Formula, Symmetry, System, Method, Result, experiment
In₂SiO₅, C2/c, -, hybrid DFT (HSE06), energy of formation -2.1 eV/atom, -
FeNiAl₅, Amm2, -, DFT (r2SCAN), net moment 0.0 μB/atom, -
Ga₂ZrF₆, P3̄m1, -, HSE06+D3, computed least direct gap 3.74 eV; density 3.30 g/cm³; energy above competing phases 151 meV/atom, -
KTbZnTe₃, Cmcm, -, r2SCAN+rVV10, density 5.51 g/cm³; energy above competing phases 15 meV/atom, -
CaVO₂, R3̄m, -, r2SCAN+U, volume 12 Å³/atom, -
CdAlON, Pmc2₁, -, DFT (r2SCAN), shear modulus 55 GPa; Young's modulus 147 GPa, -
Ni₅ZnAl₂, Cmmm, "(221) face, no spin", DFT (r2SCAN), work function 4.9 eV, -
Zr₂Ni₃P₃, Pnma, "(410) face, no spin", DFT (r2SCAN), work function 4.3 eV, -
monoclinic Nb₆C₅, C2/m, -, "phonons alone in r2SCAN, at 300 K", mean free path of electrons at 300 K in r2SCAN 5.5 nm, -
β-iron(II) molybdate, -, -, r2SCAN+U+rVV10, density 4.39 g/cm³; energy above competing phases 40 meV/atom, "density 4.368 g/cm³ (β (MnMoO4 type, monoclinic), X-ray density)"
PrGaO3, Pnma, -, Boltzmann equation in r2SCAN, "share of the lattice thermal conductivity that is tunnelling between modes in r2SCAN at 300 K 9.46 %; ratio of the best direction's lattice thermal conductivity to the worst's at 300 K by the Boltzmann equation in r2SCAN 1.29; lattice thermal conductivity in its worst direction at 300 K by the Boltzmann equation in r2SCAN 5.08 W/(m K); mean width of the phonons, as a share of their frequency, in r2SCAN at 300 K 2.7 %; mean lattice thermal conductivity at 300 K by the Boltzmann equation in r2SCAN 5.81 W/(m K)", -
TbNbRu₂, P4/mmm, -, DFT (r2SCAN), bulk modulus 169 GPa, -
C54-titanium disilicide, -, spin-orbit: if heavy, DFT (r2SCAN), "logarithmic mean energy of the phonons that couple in r2SCAN, with any correction for spin-orbit coupling 30.9 meV; product of λ and the phonons' mean square energy in r2SCAN, with any correction for spin-orbit coupling 348 meV²", -
ZrTiInN, P-3m1, -, Boltzmann equation in the hybrid HSE06, "share of the lattice thermal conductivity that is tunnelling between modes at 300 K by the Boltzmann equation in HSE06 0.52 %; mean width of the phonons, as a share of their frequency, at 300 K by the Boltzmann equation in HSE06 0.66 %", -
SrCu₂Ga, R3̄m, -, "r2SCAN, from the Fermi surface", mean plasma frequency 5.78 eV, -
Gd₄TiO₄Se₄, C2/m, -, hybrid DFT (HSE06), computed band gap 1.3 eV, "band gap 0.38 eV (polycrystal, transport gap)"